Calculated properties

TiSiC2 in P63mc, (10-10) slab, 13.8 Å thick film by AM05 -> calculated lowest direct band-gap energy E_dir 0.220 eV
MoSSe in P63mc by HSEsol -> calculated lowest direct band-gap energy E_dir 2.183 eV
HfSiO4 in I41/amd, (110) surface, 4.7 Å film by HSE06@PBE -> calculated lowest direct band-gap energy E_dir 5.677 eV
ordered ZnS0.5Se0.5 in P3m1 by DFT-LDA -> calculated lowest direct band-gap energy E_dir 1.154 eV
m-GaTe, isolated sheet, 1-layer by HSE06@PBE -> calculated lowest direct band-gap energy E_dir 2.001 eV [experimental value: GaTe (C2/m): band gap 1.67 eV (nanostructure, 4 layers, room-temperature photoluminescence peak)]
open-framework Si (Si24), (001) slab, 12.8 Å layer with hydrogen surface passivation by AM05 -> calculated lowest direct band-gap energy E_dir 0.580 eV [experimental value: bulk Si (Cmcm): smallest direct gap 1.39 eV (powder, optical absorption edge)]
α-GeS, isolated sheet, 3L by HSE06@PBE -> calculated lowest direct band-gap energy E_dir 1.994 eV [experimental value: bulk GeS (Pnma): smallest direct gap 1.6 eV (single crystal, room-temperature absorption)]
alpha-CdSO4 by PBE+D3 -> calculated lowest direct band-gap energy E_dir 3.623 eV
AgGaO2 in P3m1, (11-20) slab, 4.7 Å thick film by GGA-PBEsol -> calculated lowest direct band-gap energy E_dir 1.238 eV [experimental value: bulk AgGaO2 (Pna21): band gap 2.2 eV (powder)]
InP, thin (110)-oriented layer, thickness ≈ 12 Å, N substituted for the outermost P by GGA-PBE (remark: doubtful: the gap is so narrow that the bands may be crossed or inverted) -> calculated lowest direct band-gap energy E_dir 0.065 eV
LuAgSe2 in P212121, (001) slab, 6.7 Å thick film by HSE06@PBE -> calculated lowest direct band-gap energy E_dir 3.584 eV
cotunnite-type CaH2, (010) slab, 5.3 Å thick film by HSE06@PBE -> calculated lowest direct band-gap energy E_dir 4.493 eV
AgTlTe in Pnma, (010) slab, 7.3 Å thick film by HSE06@PBE -> calculated lowest direct band-gap energy E_dir 1.316 eV
1T-HfS2 in P-3m1, isolated sheet, 2L by PBE+D3(BJ) -> calculated lowest direct band-gap energy E_dir 2.008 eV
3C-SiC in F-43m, (110) surface, 9.3 Å film, hydrogen-capped by r2SCAN+D4 -> calculated lowest direct band-gap energy E_dir 2.406 eV [experimental value: bulk SiC (cubic, F-43m): smallest direct gap 6.0 eV (300 K)]
Ti4N4Cl3Br in Fmm2, isolated sheet, 1-layer by PBE0 -> calculated lowest direct band-gap energy E_dir 2.335 eV
PtS in P42/mmc by RPBE -> calculated lowest direct band-gap energy E_dir 0.370 eV [experimental value: band gap 0.64 eV (tetragonal, B17, polycrystal, thermal gap, p-type)]
Cd3SeS2 in Imm2, (100) slab, 8.4 Å thick film by HSE06@PBE -> calculated lowest direct band-gap energy E_dir 2.420 eV
TlYS2 in R-3m, (11-20) slab, 7.9 Å thick film by HSE06@PBE -> calculated lowest direct band-gap energy E_dir 2.904 eV
ordered Ba0.5Sr0.5O in P4/mmm, (110) slab, 8.2 Å thick film by HSE06@PBE -> calculated lowest direct band-gap energy E_dir 3.183 eV
CsNC in Amm2, (010) surface, 8.6 Å film by HSE -> calculated lowest direct band-gap energy E_dir 6.413 eV
Li2MgZrO4 in I-4m2 by HSE -> calculated lowest direct band-gap energy E_dir 4.934 eV
GeCSi4 in P-1 by r²SCAN -> calculated lowest direct band-gap energy E_dir 0.842 eV
NaGeNO in Pca21, (100) surface, 14.0 Å film by HSE06@PBE -> calculated lowest direct band-gap energy E_dir 3.701 eV